r2SCAN run on TaRb₂SBr₅ (space group I4mm), at the lattice parameters of Cs₂TaSBr₅ (remark: doubtful) finished: hole effective mass (harmonic mean over directions) = 1.526 m_0
HSE06 run on ordered Mo₀.₃₇₅W₀.₆₂₅ (space group Im3̄m) finished: enthalpy of formation = 0.0 eV/atom
HSEsol run on Ga₂Mg₃O₆ (space group R3m), at the lattice parameters of Mg₃In₂O₆ (remark: doubtful) finished: hole effective mass (harmonic mean over directions) = 2.776 m_0
r2SCAN run on CrRhTlO₆ (space group P312) (remark: doubtful) finished: enthalpy of formation = -1.2 eV/atom
MACE-MPA-0 (machine-learned potential) run on Ni9AuSn2 (space group P4/mmm) finished: C44 = 100.3 GPa, Voigt-Reuss-Hill Poisson ratio ν_VRH = 0.304, longitudinal wave speed c_L in a polycrystal = 5.103 km s⁻¹, polycrystalline transverse sound velocity = 2.709 km s⁻¹, Debye temperature Θ_D from the average sound velocity = 384.9 K
r2SCAN run on Ta₂VTiHfC₅ (space group Pm), (001) biaxial strain, ε = +1.6% finished: largest V–ligand distance in the first coordination shell = 2.342 angstrom, strain perpendicular to the (001) plane = -0.961 %
HSE06+D3 run on C₄H₁₂Cl₂PtS₂ (space group P2₁/c), pressurized to 1 GPa finished: unit-cell parameter a = 8.158 angstrom, lattice constant b = 5.838 angstrom, unit cell dimension c = 10.98 angstrom, D_calc = 2.846 g/cm³, average nearest-neighbour interatomic distance = 1.326 angstrom, smallest first-neighbour distance of carbon = 1.086 angstrom [lab value: C4H12Cl2PtS2 (P21/c): a = 8.464 Å (single crystal, 295 K, single-crystal X-ray diffraction, on the paper's own axes)]
LDA run on Al₂GaBN₄ (space group Imm2) finished: computed energy gap = 2.6 eV
SevenNet-0 (machine-learned potential) run on FeRu2Ga (space group Fm-3m), at 6 GPa finished: bulk modulus K = 230 GPa
PBEsol run on TaTiSi2 (space group R-3m) finished: enthalpy of formation = -0.3 eV/atom
r2SCAN run on Al₂Ru (space group I4/mmm), under biaxial strain of +1.5% in the (100) plane, other dimensions fixed finished: strain energy = 7.860 meV atom⁻¹, direction-averaged in-plane stress σ_ip (positive for tension) = 6.056 GPa
PET-OMat-S (machine-learned potential) run on PdSrSb (space group P6₃/mmc) finished: lowest ω_opt(Γ) (< 0 if imaginary) = 47.19 cm-1
SevenNet-0 (machine-learned potential) run on ZnRuSr₂O₆ (space group I4/m) (remark: without LO-TO splitting) finished: top zone-centre optical mode = 684 cm-1
PBEsol run on SnCoLa₅ (space group P4/mmm) finished: near-Fermi-level density of states (DOS, window half-width ≈ 0.2 eV) = 1.241 states/eV per atom
HSE06 run on TaAlPb₂O₆ (space group P4/mmm), P4/mmm-ordered, unlike-pair fraction 33% finished: energy relative to the Fm3̄m ordering = 7.417 meV atom⁻¹
PBEsol run on Zn₂BeTe₂Se (space group Cm) finished: Debye temperature Θ_D from the average sound velocity = 265.1 K